UAsS (space group P4/nmm, no. 129) by r²SCAN (remark: the magnetic order is undecided) => largest atomic moment 2.39 μB, magnetisation 0.49 T, size of the spin polarisation at Fermi level 72 %, lead of parallel spins over the best other order 1 meV per magnetic atom [lab value: ordered moment = 1.24 μB (for U, 4 K, neutron powder diffraction), saturation moment per atom = 0.39 μB (4.2 K, spontaneous moment from easy-axis magnetisation)]
LaCoSi2 (space group Cmcm) by r²SCAN (remark: the magnetic order is undecided) => largest atomic moment 0.50 μB, magnetisation 0.00 T, size of the spin polarisation at Fermi level 0.0 %, lead of parallel spins over the best other order -2 meV per magnetic atom
YbPd2Pb (space group Fm-3m, no. 225) by r2SCAN+rVV10 (remark: the magnetic order is undecided) => largest atomic moment 0.39 μB, magnetisation 0.06 T, size of the spin polarisation at Fermi level 71 %, lead of parallel spins over the best other order 2 meV per magnetic atom
UCoSn (space group P-62m, no. 189) by r²SCAN => largest atomic moment 2.22 μB, magnetisation 0.42 T, size of the spin polarisation at Fermi level 60 % [lab value: saturation moment per atom = 0.4033 μB]